- AgZn₅ (space group P6̄2m): rVV10 mean density of states in a window of roughly ±0.4 eV centred on E_F 0.238 states/eV per atom
- Cu₄SiGeTe₆ (space group Cm): TASK mean density of states in a window of roughly ±0.4 eV centred on E_F 0.162 states/eV per atom
- Hf3FeCo2Pt6 (space group C2/m): optB88-vdW mean density of states in a window of roughly ±0.4 eV centred on E_F 0.621 states/eV per atom, spin polarization near the Fermi level -69.79 %, maximum spin magnetic moment on a single atom 2.259 Bohr magnetons
- NbB4 (space group C2/m): DFT-LDA mean density of states in a window of roughly ±0.4 eV centred on E_F 0.279 states/eV per atom
- CaMg₂Zn₃ (space group P4/mmm): DFT-LDA mean density of states in a window of roughly ±0.4 eV centred on E_F 0.397 states/eV per atom
- ZrTaSi (space group I4/mmm): optB86b-vdW mean density of states in a window of roughly ±0.4 eV centred on E_F 0.519 states/eV per atom
- Al₅NAs₄ (space group Imm2): vdW-DF-C09 mean density of states in a window of roughly ±0.4 eV centred on E_F 0.034 states/eV per atom
- LaSi₂Sb (space group P4/mmm): HSE06 hybrid DFT (remark: doubtful) mean density of states in a window of roughly ±0.4 eV centred on E_F 0.523 states/eV per atom
- ordered Ta₂.₅Nb₀.₅C₂ (space group P4/m): DFT (PBEsol) mean density of states in a window of roughly ±0.4 eV centred on E_F 0.412 states/eV per atom, isotropic shear modulus μ (Hill approximation) 157.5 GPa, Young's modulus E in the Hill approximation 402.0 GPa, max. Γ phonon freq. (computed cell) 564.6 cm^-1, E_mix (ref. Nb₃C₂ and Ta₃C₂, both P4/mbm) -0.807 meV/atom, Poisson's ratio (Hill) 0.276
- Ta₂Nb₂Ru (space group I4/mmm): r²SCAN+rVV10 mean density of states in a window of roughly ±0.4 eV centred on E_F 0.587 states/eV per atom
- LaAgInGa₂ (space group C2): mBEEF mean density of states in a window of roughly ±0.4 eV centred on E_F 0.316 states/eV per atom
- Rh₂PtCu₃ (space group Pm): SOGGA mean density of states in a window of roughly ±0.4 eV centred on E_F 1.098 states/eV per atom
- ordered SnSe₀.₂₅Te₁.₇₅ (space group Cm): rev-vdW-DF2 mean density of states in a window of roughly ±0.4 eV centred on E_F 0.457 states/eV per atom
- HfMoZrCN₂ (space group Cmcm), under 16 GPa pressure: rSCAN mean density of states in a window of roughly ±0.4 eV centred on E_F 0.499 states/eV per atom
- CaCo2SiSb (space group Fmm2): DFT (PBEsol) mean density of states in a window of roughly ±0.4 eV centred on E_F 0.661 states/eV per atom, max. Γ phonon freq. (computed cell) 395.1 cm^-1
- MgRuO₄Cl (space group C2/m): r2SCAN meta-GGA mean density of states in a window of roughly ±0.4 eV centred on E_F 0.376 states/eV per atom, spin polarization near the Fermi level 88.46 %, max. Γ phonon freq. (computed cell) 931.7 cm^-1, maximum spin magnetic moment on a single atom 0.449 Bohr magnetons
- VOCl (space group Pmmn): rev-vdW-DF2 mean density of states in a window of roughly ±0.4 eV centred on E_F 0.772 states/eV per atom, spin polarization near the Fermi level 99.95 %, maximum spin magnetic moment on a single atom 1.874 Bohr magnetons [lab value: ordered moment 1.3 μB (for V, roughly, at 2 K, by neutron diffraction, on a powder)]
- Y₄O (space group Pm3̄m): r²SCAN+D3(BJ) mean density of states in a window of roughly ±0.4 eV centred on E_F 1.137 states/eV per atom
- Zr₂NbCo₆Sn₃ (space group Immm): HSE06 hybrid DFT mean density of states in a window of roughly ±0.4 eV centred on E_F 0.139 states/eV per atom, spin polarization near the Fermi level 48.64 %, maximum spin magnetic moment on a single atom 1.528 Bohr magnetons
- ZrTi₃Pb₂O₄ (space group Amm2): HSE06 hybrid DFT mean density of states in a window of roughly ±0.4 eV centred on E_F 0.155 states/eV per atom, spin polarization near the Fermi level 15.34 %, maximum spin magnetic moment on a single atom 0.808 Bohr magnetons, E_mix (ref. Zr₂PbO₂ and Ti₂PbO₂, both I4/mmm) -17.50 meV/atom
- Pd₄Ni (space group C2/m): AM05+SOC mean density of states in a window of roughly ±0.4 eV centred on E_F 1.557 states/eV per atom, maximum spin magnetic moment on a single atom 0.880 Bohr magnetons, magnitude of the largest atomic orbital magnetic moment 0.080 Bohr magnetons
- Ga2AlN2As (space group P3m1), at 2 GPa: SG4 mean density of states in a window of roughly ±0.4 eV centred on E_F 0.156 states/eV per atom
- SrNiRuGe₂ (space group F222): rSCAN mean density of states in a window of roughly ±0.4 eV centred on E_F 0.398 states/eV per atom
- Ti₄As₄TeSe₃ (space group C2): DFT (PBEsol) (remark: doubtful: it relaxed to a cell whose proportions differ from the given one's by over 8%) mean density of states in a window of roughly ±0.4 eV centred on E_F 0.215 states/eV per atom, isotropic shear modulus μ (Hill approximation) 75.57 GPa, Young's modulus E in the Hill approximation 183.5 GPa, max. Γ phonon freq. (computed cell) 318.9 cm^-1, E_mix (ref. TiAsTe and TiAsSe, both Immm) 13.10 meV/atom, Poisson's ratio (Hill) 0.214